Calculated properties

Q: What does r²SCAN give for Y6In3O2 (space group I4/mmm) ((001) biaxial strain, ε = +0.8%)?
A: The computed band gap is 0.00 eV.

Task: estimate the PBEsol result for Zr2PtRu3Si4 (space group P-4m2).
Answer: formation energy -0.77 eV atom⁻¹

Task: estimate the MEAM (force field) result for B2 FeAl (uniaxial strain ε = +1% along [110]).
Answer: strain energy 0.489 meV atom⁻¹ and uniaxial stress (+ tensile, − compressive) 1.273 GPa

Task: estimate the PBEsol result for BeMg2SeTe2 (space group Imm2).
Answer: conduction-band effective mass 0.41 mₑ

Q: What does mBEEF give for tetragonal MoB (uniaxial strain ε = -3% along [001])?
A: The DOS near EF (about ±0.2 eV) is 0.307 states/eV per atom, the strain energy is 15.19 meV atom⁻¹ and the uniaxial stress (+ tensile, − compressive) is -16.14 GPa.

Task: estimate the WC result for Ba2PtNiO6 (space group Fm-3m) (remark: doubtful: it includes the strain energy of another functional's geometry).
Answer: formation energy -1.50 eV atom⁻¹

Task: estimate the r²SCAN result for TiCrN (space group P4/nmm).
Answer: C33 494.7 GPa, C44 140.7 GPa, Poisson's ratio (Hill) 0.248, longitudinal sound velocity vl (polycrystalline) 9.030 km s⁻¹, polycrystalline transverse sound velocity 5.230 km s⁻¹ and Debye temperature derived from elastic moduli 794.7 K

Task: estimate the r²SCAN result for CrV2MoO6 (space group R3) (remark: doubtful: it includes the strain energy of another functional's geometry).
Answer: formation energy -2.32 eV atom⁻¹

Task: estimate the r²SCAN result for BaScGeF (space group P4/nmm) (remark: doubtful).
Answer: cell length c 9.282 Å

Task: estimate the SCAN result for Si2H7NS (space group Cc) (+1.5% biaxial strain in the (001) plane, other dimensions held) (remark: doubtful).
Answer: mh* (harmonic average over directions) 1.928 mₑ

Task: estimate the PBEsol result for Pd7Al (space group I4/mmm) (+1.6% (001) biaxial strain, out-of-plane dimension fixed) (remark: doubtful).
Answer: strain energy 9.204 meV atom⁻¹

Q: What does MACE-MPA-0 (machine-learned potential) give for CaAs (space group P-62m) (+1% uniaxial strain along [0001])?
A: The mean atomic volume is 26.7 A^3/atom.
As measured, unstrained CaAs (P-62m) has a volume of 26.39 Å³/atom (diffraction).

Task: estimate the MACE-MPA-0 (machine-learned potential) result for AgIn3P2Se2 (space group P-4m2).
Answer: lowest ω_opt(Γ) (< 0 if imaginary) 29.74 cm⁻¹

Q: What does PET-OMat-S+D3(BJ) (machine-learned potential) give for Ag3CuAl4Te8 (space group P-4)?
A: The mean atomic volume is 29.2 A^3/atom.

Task: estimate the rVV10 result for C8H20AsLiO4 (space group C2/c) (at 6 GPa) (remark: without LO-TO splitting).
Answer: top zone-centre optical mode 3097 cm⁻¹

Task: estimate the r²SCAN result for In6WO12 (space group R-3).
Answer: mean atomic volume 12.4 A^3/atom
As measured, In6WO12 (R-3) has a volume of 12.19 Å³/atom (diffraction).